formula; space group; case; experiment; functional; remark; result
triclinic BiScS3; P-1; -; -; r²SCAN; -; m_h* (harmonic average over directions) 0.491 m0
rhombohedral C5As4; R3c; -; -; HSE06+D3(BJ); -; heat of formation 1.5 eV/atom
monoclinic ZnAuNi3; C2/c; -; -; HSE06; -; DOS within ~0.2 eV of E_F 0.461 states/eV per atom
monoclinic C24H14N2O2Te2; P2_1/c; -; -; rVV10; -; atomic volume 11 Å^3/atom
monoclinic AgAu2La8; C2/m; -; -; r²SCAN; -; "a-axis length 19.32 Å; lattice constant b 5.296 Å; lattice parameter c 7.192 Å; density 7.685 g/cc; mean NN distance 3.067 Å; conventional-cell β 108.7 °"
cubic CdSn3S4; Pm-3m; -; -; r²SCAN; -; "VRH Poisson's ratio 0.287; longitudinal sound speed in the polycrystalline material 4.466 km s⁻¹; polycrystalline transverse sound velocity 2.442 km s⁻¹; θ_D^el 283.8 K"
monoclinic InSn3Ni4; Cm; -; -; SevenNet-0 (machine-learned potential); -; atomic volume 17 Å^3/atom
vacancy-ordered double perovskite cesium tellurium chloride; -; -; volume 31.65 Å³/atom (diffraction); MS-PBEl; -; atomic volume 38 Å^3/atom
cubic NiFe7; Fm-3m; -; -; rVV10; "not the ground state; doubtful: it includes the strain energy of another functional's geometry"; heat of formation 0.1 eV/atom
tetragonal CuPdHf; I4mm; -1% (110) biaxial strain; -; SevenNet-l3i5 (machine-learned potential); -; "energy relative to the unstrained structure 2.940 meV/atom; mean in-plane stress (negative in compression) -3.059 GPa"
rhombohedral SnB2VO6; R-3; -; -; LDA+U; -; net spin moment 0.1 Bohr magnetons per atom
A15 AuTa3; -; -2% (111) biaxial strain; -; r²SCAN; -; "DOS within ~0.2 eV of E_F 1.303 states/eV per atom; energy relative to the unstrained structure 9.067 meV/atom; mean in-plane stress (negative in compression) -4.502 GPa"
monoclinic Ga2Ni4La2Ca; C2/m; under +0.75% shear between [001] and [010]; -; r²SCAN; -; "DOS within ~0.2 eV of E_F 0.595 states/eV per atom; energy relative to the unstrained structure 0.137 meV/atom; shear component of the stress tensor 0.296 GPa"
Sn2GeTe6; R-3; -; -; vdW-DF-C09; -; heat of formation -0.1 eV/atom
CTe2; Pbcn; +0.8% biaxial strain in the (001) plane; -; r2SCAN+D3(BJ); -; atomic volume 35 Å^3/atom
tetragonal LiCu2Sc3; P4/mmm; -; -; PBEsol; without LO-TO splitting; maximum zone-center phonon frequency (no LO-TO splitting) 363 cm-1